Computed values

When NaSr4GaAs2Te3 [P21/c] is calculated with r²SCANh, the theoretical direct band gap is 2.02 eV, the theoretical band gap in the presence of spin-orbit coupling is 1.88 eV, the ρ_calc is 4.62 g/cc and the signed distance to the hull of all other phases (positive above) is 28 meV/atom.
When LiTeO₃ [R3, rhombohedral] is calculated with HSE06, the theoretical direct band gap is 3.15 eV and the theoretical band gap in the presence of spin-orbit coupling is 2.45 eV.
We ran HSE06 on Ba₄LaBiSe₄ [I4/m, tetragonal] and found that its theoretical direct band gap is 1.27 eV and its theoretical band gap in the presence of spin-orbit coupling is 0.89 eV.
When NdTaO₄ [P2₁/c, monoclinic] is calculated with r²SCAN (remark: 4f levels left out), the theoretical direct band gap is 4.27 eV.
When CaYAlTiO₆ [P-1, triclinic] is calculated with HSE06, the theoretical direct band gap is 4.97 eV and the theoretical band gap in the presence of spin-orbit coupling is 4.96 eV.
We ran HSE06 on Gd₂YMg₂Si₃O₁₁N [I-4, tetragonal] and found that its theoretical direct band gap is 3.77 eV and its theoretical band gap in the presence of spin-orbit coupling is 3.73 eV.
When Cs₃Ba₂TaO₆ [C2/m, monoclinic] is calculated with HSE06, the theoretical direct band gap is 3.89 eV.
We ran HSE06 on MgHgTe₂ [F-43m, cubic] and found that its theoretical direct band gap is 1.07 eV and its theoretical band gap in the presence of spin-orbit coupling is 0.79 eV.
We ran HSE06 on ZrCuSiAs-type LaZnAsO and found that its theoretical direct band gap is 1.31 eV and its theoretical band gap in the presence of spin-orbit coupling is 1.19 eV. Experimentally, it has a band gap of 1.5 eV (tetragonal ZrCuSiAs-type, quoted from earlier work).
When BaMg5Ge3 [Pnma] is calculated with r²SCANh, the theoretical direct band gap is 0.50 eV, the theoretical band gap in the presence of spin-orbit coupling is 0.46 eV, the ρ_calc is 3.88 g/cc and the signed distance to the hull of all other phases (positive above) is 5 meV/atom.
When RaBa3SrO(O2)4 [P4/nmm] is calculated with HSE06, the theoretical direct band gap is 3.70 eV.
When Ba2SrH4Cl2 [I4/mmm] is calculated with HSE06, the theoretical direct band gap is 4.18 eV and the theoretical band gap in the presence of spin-orbit coupling is 3.69 eV.
When Mo₃S₈ [P3m1, trigonal] is calculated with r²SCAN+rVV10, the theoretical direct band gap is 1.35 eV.
We ran HSE06 on Sc₂W₃O₁₂ [Pbcn, orthorhombic] and found that its theoretical direct band gap is 5.87 eV and its theoretical band gap in the presence of spin-orbit coupling is 5.76 eV.
We ran HSE06 on Mg₃In₂Si₃O₁₂ [Ia-3d, cubic] and found that its theoretical direct band gap is 5.33 eV.
When CaNbF₆ [R-3m, rhombohedral] is calculated with HSE06, the theoretical direct band gap is 2.36 eV.
When Sc2Mo3O12 [Pbcn] is calculated with HSE06, the theoretical direct band gap is 5.24 eV and the theoretical band gap in the presence of spin-orbit coupling is 5.14 eV.
When Sc₅AsS₆ [P-1, triclinic] is calculated with HSE06, the theoretical direct band gap is 1.32 eV and the theoretical band gap in the presence of spin-orbit coupling is 1.15 eV.
We ran HSE06 on PrClF₂ [P-3m1, trigonal] (remark: 4f levels left out) and found that its theoretical direct band gap is 7.07 eV.
When CsTaWN₄ [I-4, tetragonal] is calculated with HSE06, the theoretical direct band gap is 2.36 eV.
When AgInTe2 [I-42d] is calculated with HSE06, the theoretical direct band gap is 0.98 eV and the theoretical band gap in the presence of spin-orbit coupling is 0.75 eV. In the lab, AgInTe2 (I-42d) shows a smallest direct gap of 1.12 eV (300 K, absorption) and a band gap of 0.96 eV.
When Zn₂Ta₂NF₁₁ [Cmmm, orthorhombic] is calculated with HSE06, the theoretical direct band gap is 4.93 eV, the theoretical band gap in the presence of spin-orbit coupling is 4.82 eV, the ρ_calc is 4.69 g/cc and the signed distance to the hull of all other phases (positive above) is 24 meV/atom.
We ran HSE06 on ZrW₂O₈ [P2₁3, cubic] and found that its theoretical direct band gap is 5.27 eV and its theoretical band gap in the presence of spin-orbit coupling is 5.17 eV. When it is measured, the optical gap is 4.0 eV (at an unstated temperature).
When MgGa2SnAs4 [I-42m] is calculated with r²SCAN+rVV10, the theoretical direct band gap is 0.82 eV.